DFT results

Within r²SCAN, the (001) surface of rock-salt ZrN in Fm-3m (13.8 Å film) is found to have an E_vac − EF of 2.21 eV. In experiments on ZrN (Fm-3m), the work function is 3.9 eV.

Within GGA-PBEsol, a neutral Rb interstitial in ordered Cs₀.₅Rb₀.₅O in Imm2 (32-atom supercell) is found to have a theoretical widest band gap in the vicinity of the Fermi level of 1.709 eV and a theoretical E_gap (HOMO-LUMO) of 0.000 eV.

Zr₃C₂N in P6₃22 was studied in GGA-PBEsol, where its V/N equals 12.4 Å³/atom.

Within r²SCAN, a (110) film of LiZnP (about 14 Å thick, with In for the outermost Li) is found to have a conduction band minimum below the vacuum level of 3.10 eV.

Within r2SCAN+rVV10, O-site P (site 4 of 4) in ordered YTa₀.₅Nb₀.₅O₄ in C2 (1/16 substitution) is found to have a M_tot per cell of 1 μ_B and a largest local spin magnetic moment μ_spin of 0.332 μ_B.

Within GGA-PBE, ordered Mg₀.₅Zn₀.₅O (100) in Pmmn (d_slab = 7.6 Å) is found to have a theoretical bandgap of 0.48 eV. As measured, Mg0.5Zn0.5O (alloy, P63mc) has a band gap of 4.5 eV (film).

Al₂CS in R3m was studied in PET-MAD-S 1.6+D3(BJ) (machine-learned potential) (remark: without LO-TO splitting), where its highest Γ-point phonon frequency equals 751 cm⁻¹.

cristobalite SiO₂ in P4₁2₁2 was studied in GGA-PBE, where its theoretical smallest direct gap equals 5.505 eV. When SiO2 (P42/mnm) is measured, the optical gap is 8.75 eV (single crystal, 290 K, optical absorption threshold).

A neutral Al-on-Hf antisite defect (14-fold site) in ordered Hf₁.₅Zr₁.₅AlN in Amm2 (30 atoms per supercell, pure elements as reference) was studied in MACE-MPA-0 (machine-learned potential), where its formation enthalpy equals 1.75 eV.

A two-dimensional structure of 2H-MoTe₂ (3-layer stack) was studied in r2SCAN+rVV10, where its ionisation energy equals 4.99 eV. Experiment gives MoTe2 (P63/mmc) an ionisation energy of 4.9 eV ((0001) face, photoemission).

Within r²SCAN, Hf3Zr2N5 in C2/m is found to have an a-axis length of 5.562 Å, a lattice parameter b of 3.211 Å and a lattice parameter c of 13.33 Å.

Hg₃Zn₃Te₅Se in P31m was studied in PBE0, where its theoretical bandgap equals 1.30 eV.

ordered Si₀.₅Ge₀.₅ (11-20) in P3m1 (hydrogen-terminated film, 4.0 Å thick) was studied in HSE06@PBE, where its theoretical smallest direct gap equals 2.752 eV.

Within BLYP, a neutral Sr vacancy defect in SrSnP in P4/nmm (24-atom supercell) (remark: doubtful: the average over energy may be far from the value at the Fermi level itself, and can even change the other way) is found to have a DOS within ~0.4 eV of EF of 0.326 states/eV per atom.

Within GGA-PBEsol, Fe₂Co₂Ni₃Pt in I4mm is found to have a DOS within ~0.4 eV of EF of 1.108 states/eV per atom, a spin polarization P close to the Fermi level of -45.37 %, a largest local spin magnetic moment μ_spin of 2.595 μ_B and a formation energy referenced to the P4mm phases of FeCoNi₂ and FeCoPt₂ of -14.26 meV/atom.

The (001) surface of LuGaO3 in C2/m (6.0 Å film) was studied in HSE, where its theoretical bandgap equals 3.57 eV.

Within GGA-PBEsol, PbHfS₃ (010) in Pnma (d_slab = 3.8 Å) is found to have an ionisation energy of 6.56 eV.

Within GGA-PBEsol, L12 LuGa₃ (111) (d_slab = 9.6 Å) is found to have an E_vac − EF of 4.17 eV.

Within GGA-PBEsol, La₂LuScO₆ in P3m1 (remark: doubtful) is found to have a harmonic average of the effective mass of holes over crystal directions of 2.392 m_e.

ordered K₀.₅Na₀.₅H (110) in P4/mmm (d_slab = 15.4 Å) was studied in rSCAN (remark: doubtful: it includes the strain energy of another functional's geometry), where its E_surf equals 0.09 J m-2.

Within GGA-PBE, Hf-site W in HfZrCN in R3m (1/7 substitution) is found to have an a-axis length of 3.258 Å, a lattice parameter c of 16.00 Å, an average bond length at the dopant site (6 nearest neighbors) of 2.270 Å and a relative change in mean atomic volume of -1.159 %.

S-site As (next to 2 Nb and 1 W) in VW₂NbS₈ in Pmm2 (6.25% As doping) was studied in optB88-vdW (remark: doubtful: the average over energy may be far from the value at the Fermi level itself, and can even change the other way), where its DOS within ~0.4 eV of EF equals 0.502 states/eV per atom.

Within GGA-PBEsol, GeO₂ in I4₁/amd is found to have an a-axis length of 3.722 Å and a lattice parameter c of 9.108 Å.

GaAlO₃ (11-20) in R3c (d_slab = 9.8 Å) was studied in GGA-PBEsol, where its ionisation energy equals 7.11 eV.

A neutral Te vacancy (site 1 of 3) in WMoSTe3 in P3m1 (24-atom cell, from the pure elements) was studied in LDA (remark: doubtful: it includes the strain energy of another functional's geometry), where its formation enthalpy equals 2.65 eV.

orthorhombic MgGeN₂ (100) in Pna2₁ (d_slab = 5.5 Å) was studied in LDA, where its ionisation energy equals 5.04 eV.

Within GGA-PBEsol, ordered ScTa₀.₅Nb₀.₅O₄ in Immm is found to have an a-axis length of 6.216 Å, a lattice parameter b of 6.646 Å, a lattice parameter c of 6.835 Å, a mass per unit volume of 5.784 g/cc, a mean NN distance of 1.992 Å and a separation of the closest pair of atoms of 1.946 Å.

CoRuAl₂ (110) in P4/mmm (d_slab = 4.1 Å) was studied in SevenNet-0 (machine-learned potential), where its E_surf equals 2.20 J m-2.

La substituting for Sr in SrTiO3 in P4/mmm (under +1% of biaxial strain in the (001) plane, 1 in 6) was studied in RPBE (remark: doubtful: it includes the strain energy of another functional's geometry), where its substitution energy E_sub equals -0.92 eV.

TaMoN₂ (11-20) in P6₃/mmc (d_slab = 5.8 Å) was studied in rev-vdW-DF2 (remark: doubtful: it includes the strain energy of another functional's geometry), where its E_surf equals 2.86 J m-2.

SnSi₂Ge₃ (010) in Imm2 (hydrogen-terminated film, 12.1 Å thick) was studied in PBE0@PBE, where its conduction band minimum below the vacuum level equals 2.93 eV.

The (11-20) surface of Ge4Si3C in P3m1 (7.5 Å film) was studied in r²SCAN, where its ionisation energy equals 4.69 eV.